1. Y2CuGa in Fm-3m, cubic: N12-SX D(E) averaged from about 0.2 eV below to about 0.2 eV above E_F 0.464 states/eV per atom, mean Fermi speed 4.402 10⁵ m/s
2. TiWMoSi6 in Fmm2: r²SCAN volume 13.6 Å³/atom
3. 1T-tin(IV) selenide in P-3m1, trigonal, at 2 gigapascals: r2SCAN+D3(BJ) volume strain ε_V -5.778 %
4. ordered Sn0.25Ge0.75Te in P3m1, trigonal: LDA volume 29.6 Å³/atom
5. Pb5S2Se2Te in R3m: LDA volume 26.9 Å³/atom
6. BaZnAlSi2 in I-4m2, tetragonal: PET-MAD-S 1.6 (machine-learned potential) second-order elastic constant C44 53.05 GPa, isotropic Poisson ratio (VRH) 0.255, polycrystalline longitudinal sound velocity 4.957 km s⁻¹, polycrystalline transverse sound velocity 2.842 km s⁻¹, Debye temperature (elastic) 341.7 K
7. YPb2SbO6 in C2/m, monoclinic, sheared by +1.5% between the [001] and [010] axes: HSE06 calculated VBM–CBM gap 3.38 eV
8. Lu2In2GaN5 in R-3m, rhombohedral: r²SCAN low-frequency dielectric constant 44.2
9. CrSnO2 in P6_3/mmc, hexagonal, -0.75% equibiaxial strain in (11-20): r²SCAN volume 13.1 Å³/atom
10. K2NaAg3Sb2 in R-3m, rhombohedral: r²SCAN conduction-band effective mass 0.34 m₀
11. Al2S2Te in I4_1md, tetragonal: LDA heat of formation -0.92 eV atom⁻¹
12. BaLaRuO4 in I4mm, tetragonal: optB88-vdW D(E) averaged from about 0.2 eV below to about 0.2 eV above E_F 0.456 states/eV per atom, near-E_F spin polarization -31.85 %, largest on-site spin moment 0.452 Bohr magnetons
13. LuZn3InO6 in R3m, rhombohedral: SevenNet-l3i5+D3(BJ) (machine-learned potential) second-order elastic constant C44 39.99 GPa, isotropic Poisson ratio (VRH) 0.355, polycrystalline longitudinal sound velocity 5.424 km s⁻¹, polycrystalline transverse sound velocity 2.574 km s⁻¹, Debye temperature (elastic) 364.8 K
14. CoNi3Al2 in P2/m, monoclinic: GGA-PBEsol (remark: without LO-TO splitting) highest Γ-point phonon frequency 356 cm^-1
15. zirconium monotelluride in Fm-3m, cubic: PET-OMAD-S (machine-learned potential) structural energy difference relative to the P-6m2 form 445.0 meV per atom
16. ordered AlP0.75Sb0.25 in Amm2, orthorhombic, uniaxial [100] strain of -1%: B1WC (remark: doubtful) calculated direct gap E_g,dir 1.141 eV
17. La2RhAuC in P4/mmm, tetragonal: PBEsol+DMFT calculated VBM–CBM gap 0.00 eV
18. Ge6STe5 in P-3m1, trigonal: r²SCAN ρ 6.018 g/cc, mean nearest-neighbour distance 2.926 Å, lattice constant a 4.163 Å, unit-cell parameter c 20.33 Å, average distance from the Ge site to its 6 nearest neighbors 2.942 Å
19. CdP2 in Pna21, -1.5% uniaxial strain along [010], other dimensions held: r²SCAN mean nearest-neighbour distance 2.291 Å, shortest bond length from Cd to its first coordination sphere 2.539 Å, largest Cd–ligand distance in the first coordination shell 2.598 Å
20. FrRbAg2Te2 in P-3m1, trigonal: HSE06 lattice constant a 4.849 Å, unit-cell parameter c 10.99 Å, ρ 5.781 g/cc, mean nearest-neighbour distance 3.173 Å, shortest bond length from Fr to its first coordination sphere 4.029 Å, largest Fr–ligand distance in the first coordination shell 4.040 Å
21. Cu2GaBS4 in I-4, tetragonal: HSE06 calculated direct gap E_g,dir 3.099 eV
22. VNIBr3 in P-1, triclinic, constrained to the VNICl3 lattice: rVV10 calculated VBM–CBM gap 0.82 eV
23. NbCd2 in P6/mmm: HSE06 D(E) averaged from about 0.2 eV below to about 0.2 eV above E_F 0.501 states/eV per atom, mean Fermi speed 3.423 10⁵ m/s, polycrystalline shear modulus in the Voigt-Reuss-Hill approximation 58.06 GPa, VRH-averaged elastic modulus E 148.8 GPa, second-order elastic constant C11 184.4 GPa, second-order elastic constant C12 94.09 GPa
24. Mg2Sn2Se3Te in Cm, -1% biaxial strain in the (100) plane: PET-OMat-S (machine-learned potential) volume 25.8 Å³/atom
25. zinc-blende GaN in F-43m: MS-B86bl calculated VBM–CBM gap 1.70 eV; vs expt.: band gap 3.3 eV (cubic)
26. ScGe2SbSe5 in Cm, monoclinic: HSE06 (remark: doubtful) calculated VBM–CBM gap 0.95 eV
27. HfSnTe3S in P-1, triclinic: r2SCAN+D3(BJ) ρ 6.399 g/cc, mean nearest-neighbour distance 2.767 Å, lattice constant a 7.076 Å, unit-cell edge length b 7.702 Å, unit-cell parameter c 8.041 Å, average distance from S to its 3 nearest neighbors 2.618 Å
28. Mg4Te5O3 in R3, rhombohedral: r²SCAN conduction-band effective mass 0.66 m₀
29. Ti2CoH2 in I4/mmm, tetragonal: HSE06 (remark: doubtful: it includes the strain energy of another functional's geometry) heat of formation -0.48 eV atom⁻¹
30. InSbSe3 in Cmc2_1, orthorhombic, uniaxial [100] strain of +3%: HSE06+D3(BJ) calculated VBM–CBM gap 0.51 eV; vs expt.: unstrained InSbSe3 (Pnma): band gap 0.92 eV (optical measurement)
31. ordered In0.5Al0.5P0.5Sb0.5 in Pmc2_1, orthorhombic: PET-OMat-S (machine-learned potential) B_0 53 GPa
32. Li4Ag3AuS4 in C2/m, monoclinic: r²SCAN harmonic mean of the directional hole effective masses 0.486 m₀, frequency of the highest optical mode at Γ in the computed cell 413.6 cm^-1, alloy formation enthalpy from the Cmme parent compounds LiAgS and LiAuS -5.019 meV per atom